Computed values

At the rSCAN level, a (112̄0)-oriented surface of NaRhS₂ (P3̄m1) (9.0 Å thick layer) shows a calculated E_g^dir of 0.425 eV.
According to DFT (r2SCAN), a (010)-oriented surface of Cd₃HgSeTe₃ (Cm) (9.1 Å thick layer) has a calculated E_g^dir of 1.475 eV.
At the vdW-DF3-opt2 level, a (100) film of InP (about 14 Å thick, with Sb for the outermost P) (remark: doubtful: the gap is so narrow that the bands may be crossed or inverted) shows a calculated E_g^dir of 0.123 eV.
At the DFT (LDA) level, SnGeSTe (Pm) shows a calculated E_g^dir of 0.617 eV.
At the HISS+SOC level, a (010)-oriented surface of B₃PAsSb (Cm) (3.4 Å thick layer) shows a calculated E_g^dir of 2.770 eV.
According to hybrid DFT (HSE06), a slab model of the (100) surface of CuAsSe₂ (~8 Å thick, indexed on the ordered crystal's axes, outermost As replaced by P) has a calculated E_g^dir of 1.146 eV.
At the hybrid DFT (HSE06) level, a (010)-oriented surface of InBiS₂ (C2/m) (7.4 Å thick layer) shows a calculated E_g^dir of 0.605 eV.
At the vdW-DF-cx level, hexagonal YH3O3 (P63/m) shows a calculated E_g^dir of 3.862 eV.
At the SCAN+rVV10 level, a (110)-oriented surface of Tl₄InBr₅ (I4/m) (22.0 Å thick layer) shows a calculated E_g^dir of 2.287 eV.
According to hybrid DFT (HSE06), a (100)-oriented surface of cesium tetrabromogallate (Pnma) (12.2 Å thick layer) has a calculated E_g^dir of 4.871 eV.
At the DFT (LDA) level, a (112̄0)-oriented surface of LaCuS₂ (P3m1) (12.1 Å thick layer) shows a calculated E_g^dir of 1.728 eV.
Experiment gives bulk Ag2GeS3 (Cmc21) a smallest direct gap of 2.13 eV (powder, UV-vis diffuse reflectance). According to hybrid DFT (HSE06), a (100)-oriented surface of Ag₂GeS₃ (Imm2) (7.6 Å thick layer) has a calculated E_g^dir of 2.410 eV.
At the hybrid DFT (HSE06) level, the (010) surface of Al4PAsSb2 (Cm) (10.4 Å film) shows a calculated E_g^dir of 1.448 eV.
According to DFT (r2SCAN), a (112̄0)-oriented surface of Nb₃VN₄ (P3m1) (4.7 Å thick layer) (remark: doubtful: the gap is so narrow that the bands may be crossed or inverted) has a calculated E_g^dir of 0.093 eV.
At the hybrid DFT (HSE06) level, a (010)-oriented surface of Ba₃MgGe₂ (Ibam) (23.0 Å thick layer) shows a calculated E_g^dir of 0.519 eV.
According to hybrid DFT (HSE06), a (100)-oriented surface of AuInTe₂ (P2₁) (13.7 Å thick layer) has a calculated E_g^dir of 1.181 eV.
According to hybrid DFT (HSE06), AlB₂P₂As (I4̄m2) has a calculated E_g^dir of 1.459 eV and a hole effective mass (harmonic mean over directions) of 0.296 mₑ.
At the hybrid DFT (HSE06) level, a (112̄0)-oriented surface of CdZn₃Se₂Te₂ (P3m1) (4.2 Å thick layer) shows a calculated E_g^dir of 3.421 eV.
According to HSE12s+SOC, a (010)-oriented surface of In₂SnTeO₈ (Cmmm) (10.5 Å thick layer) has a calculated E_g^dir of 3.162 eV.
At the hybrid DFT (HSE06) level, a (112̄0)-oriented surface of rubidium hydrosulfide (R3m) (12.9 Å thick layer) shows a calculated E_g^dir of 3.898 eV.
According to HISS, a (100)-oriented surface of PbSnSe₂ (P4/nmm) (4.4 Å thick layer) has a calculated E_g^dir of 2.142 eV.
According to hybrid DFT (HSE06), a (112̄0)-oriented surface of MgBeZn₂Te₄ (P3m1) (8.5 Å thick layer) has a calculated E_g^dir of 3.191 eV.
At the HSE06+D3 level, InSb₅Se₄Te₅ (Cm) shows a calculated E_g^dir of 0.728 eV.
According to optB88-vdW, W₂Mo₃S₆Se₄ (Cm) has a calculated E_g^dir of 1.328 eV.